At the r2SCAN+SOC level, Ag2 Cu1 Ge1 S4 [I$\bar{4}$, no. 82] (lattice fixed to that of Ag$_2$CuSiS$_4$) shows a mean density of states in a window of roughly ±0.2 eV centred on E$_F$ of 0.693 states/eV per atom.

According to r2SCAN+SOC, Ru7Pd [Im-3m] has a mean density of states in a window of roughly ±0.2 eV centred on E$_F$ of 1.844 states/eV per atom.

At the r2SCAN+SOC level, the Ta-Nb compound Ta$_2$Nb$_7$ [C2/m, no. 12] ((100) in-plane biaxial strain of +1%) shows a mean density of states in a window of roughly ±0.2 eV centred on E$_F$ of 1.397 states/eV per atom.

At the WC level, the magnesium indium nitride Mg$_6$In$_2$N [Fm$\bar{3}$m, no. 225] shows a mean density of states in a window of roughly ±0.2 eV centred on E$_F$ of 0.453 states/eV per atom.

According to r²SCAN, the strontium ruthenium lead oxide SrRuPb$_2$O$_6$ [R$\bar{3}$, no. 148] has a mean density of states in a window of roughly ±0.2 eV centred on E$_F$ of 0.215 states/eV per atom, a spin polarization near the Fermi level of 99.46 % and a maximum local spin moment of 1.348 μB.

At the N12 level, D019 Ni$_3$In ((11$\bar{2}$0) in-plane biaxial strain of +3%) shows a mean density of states in a window of roughly ±0.2 eV centred on E$_F$ of 1.328 states/eV per atom, a spin polarization near the Fermi level of -20.87 %, a maximum local spin moment of 0.106 μB, a total energy per atom referenced to zero strain of 15.63 meV atom⁻¹ and a mean in-plane stress (negative in compression) of 6.821 GPa.

At the LDA level, the yttrium tungsten oxide YWO$_4$ [Cmmm, no. 65] (remark: doubtful: a missing or small moment may come from starting with too little spin, or none) shows a mean density of states in a window of roughly ±0.2 eV centred on E$_F$ of 0.438 states/eV per atom.

According to WC, BaLuPd2Ga2 [P-3m1] has a mean density of states in a window of roughly ±0.2 eV centred on E$_F$ of 0.720 states/eV per atom.

At the HSEsol+SOC level, the W-Mo-Ru-Pt compound WMoRuPt [Ama2, no. 40] shows a mean density of states in a window of roughly ±0.2 eV centred on E$_F$ of 0.374 states/eV per atom.

At the vdW-DF3-opt2 level, the cesium gold fluoride CsAu$_2$F$_3$ [Immm, no. 71] shows a mean density of states in a window of roughly ±0.2 eV centred on E$_F$ of 0.315 states/eV per atom.

According to SOGGA11, Y2IrNi3 [R-3m] (on the lattice of Sc2IrNi3) has a mean density of states in a window of roughly ±0.2 eV centred on E$_F$ of 0.906 states/eV per atom.

At the PBEsol level, the Nb-Ag compound NbAg$_4$ [I4/m, no. 87] ((001) in-plane biaxial strain of -1%) shows a mean density of states in a window of roughly ±0.2 eV centred on E$_F$ of 0.915 states/eV per atom, a total energy per atom referenced to zero strain of 0.987 meV atom⁻¹ and a mean in-plane stress (negative in compression) of -1.251 GPa.

According to vdW-DF-cx, PdPtB2 [I-4m2] (at 4.5 GPa) has a mean density of states in a window of roughly ±0.2 eV centred on E$_F$ of 0.169 states/eV per atom and an average Fermi velocity of 5.856 10⁵ m/s.

According to HISS+SOC, the Al-La compound AlLa$_2$ [C2/c, no. 15] has a mean density of states in a window of roughly ±0.2 eV centred on E$_F$ of 0.844 states/eV per atom.

According to LDA, the nickel silicide NiSi [Pmmn, no. 59] has a mean density of states in a window of roughly ±0.2 eV centred on E$_F$ of 0.267 states/eV per atom and an average Fermi velocity of 5.965 10⁵ m/s.

According to PBEsol, ZrVCu [Imma] has a mean density of states in a window of roughly ±0.2 eV centred on E$_F$ of 1.490 states/eV per atom, a G$_H$ of 54.35 GPa, a Young's modulus (Voigt–Reuss–Hill average) of 145.0 GPa, an orientationally averaged unscreened plasma frequency of 3.361 eV, a directionally averaged resistivity–mean free path product of 9.987 10⁻¹⁶ Ω m² and a Hill-averaged Poisson ratio of 0.334.

At the HSE06 level, the Pd-Cu compound Pd$_3$Cu [I4/mmm, no. 139] (remark: doubtful: the average over energy may be far from the value at the Fermi level itself, and can even change the other way) shows a mean density of states in a window of roughly ±0.2 eV centred on E$_F$ of 0.794 states/eV per atom.

Experiment gives SrRuO3 (Pnma) an ordered moment of 1.4 μB (for Ru, at a low temperature, by neutron diffraction, on a powder). According to LDA, the strontium ruthenium oxide SrRuO$_3$ [I4/mcm, no. 140] ((110) in-plane biaxial strain of +0.5%) has a mean density of states in a window of roughly ±0.2 eV centred on E$_F$ of 0.682 states/eV per atom, a spin polarization near the Fermi level of -9.44 % and a maximum local spin moment of 0.927 μB.

At the PBEsol level, the Ni-Au-Ag-In compound NiAu$_2$AgIn [P3m1, no. 156] shows a mean density of states in a window of roughly ±0.2 eV centred on E$_F$ of 0.488 states/eV per atom, a G$_H$ of 16.99 GPa, a Young's modulus (Voigt–Reuss–Hill average) of 48.75 GPa, an elastic stiffness coefficient c$_{11}$ of 155.0 GPa, an elastic stiffness coefficient c$_{12}$ of 133.2 GPa and an elastic stiffness coefficient c$_{13}$ of 87.26 GPa.

At the r²SCAN level, TaVMoRu [F-43m] shows a mean density of states in a window of roughly ±0.2 eV centred on E$_F$ of 0.409 states/eV per atom, an orientationally averaged unscreened plasma frequency of 3.431 eV and a directionally averaged resistivity–mean free path product of 20.20 10⁻¹⁶ Ω m².

According to r2SCAN+rVV10, infinite-layer CaFeO$_2$ [P4/mmm, no. 123] (lattice fixed to that of CaCuO$_2$) has a mean density of states in a window of roughly ±0.2 eV centred on E$_F$ of 0.304 states/eV per atom, an average Fermi velocity of 3.947 10⁵ m/s, a spin polarization near the Fermi level of -65.23 % and a maximum local spin moment of 3.179 μB.

According to optB86b-vdW, the Ta-Nb-W compound Ta$_4$NbW [C2/m, no. 12] has a mean density of states in a window of roughly ±0.2 eV centred on E$_F$ of 1.160 states/eV per atom.

At the MS0 level, the Ca-Mg-Ag compound CaMg$_2$Ag$_2$ [I4/mmm, no. 139] shows a mean density of states in a window of roughly ±0.2 eV centred on E$_F$ of 0.453 states/eV per atom.

According to LDA, the cadmium scandium oxide CdSc$_2$O [R3m, no. 160] has a mean density of states in a window of roughly ±0.2 eV centred on E$_F$ of 0.638 states/eV per atom and an average Fermi velocity of 2.601 10⁵ m/s.

According to MS-B86bl, RhAl3 [Pmmn] has a mean density of states in a window of roughly ±0.2 eV centred on E$_F$ of 0.116 states/eV per atom.

According to HSE06, the V-Mo compound V$_5$Mo$_2$ [R$\bar{3}$m, no. 166] (lattice fixed to that of Nb$_5$Mo$_2$) has a mean density of states in a window of roughly ±0.2 eV centred on E$_F$ of 0.943 states/eV per atom.

At the PBEsol level, In2NAs [P3m1] (-1.5% biaxial strain in the (10-10) plane) shows a mean density of states in a window of roughly ±0.2 eV centred on E$_F$ of 0.181 states/eV per atom, an average Fermi velocity of 3.725 10⁵ m/s, an orientationally averaged unscreened plasma frequency of 2.213 eV, a directionally averaged resistivity–mean free path product of 49.28 10⁻¹⁶ Ω m², a total energy per atom referenced to zero strain of 3.714 meV atom⁻¹ and a mean in-plane stress (negative in compression) of -1.839 GPa.

At the r²SCAN level, the Zr-Pd-Cu-Al compound Zr$_2$PdCu$_3$Al$_2$ [P3m1, no. 156] shows a mean density of states in a window of roughly ±0.2 eV centred on E$_F$ of 0.365 states/eV per atom.

At the rev-vdW-DF2 level, C4 Si3 Ta1 [R3m, no. 160] shows a mean density of states in a window of roughly ±0.2 eV centred on E$_F$ of 0.335 states/eV per atom.

At the HISS level, the Nb-Ta-Mo compound Nb$_4$TaMo$_3$ [P4/mmm, no. 123] shows a mean density of states in a window of roughly ±0.2 eV centred on E$_F$ of 0.755 states/eV per atom.

At the PBEsol level, RhCuTe4 [P2/m] shows a mean density of states in a window of roughly ±0.2 eV centred on E$_F$ of 0.444 states/eV per atom.

According to r2SCAN+SOC, BaPdZn2 [R3m] has a mean density of states in a window of roughly ±0.2 eV centred on E$_F$ of 0.556 states/eV per atom and an average Fermi velocity of 5.399 10⁵ m/s.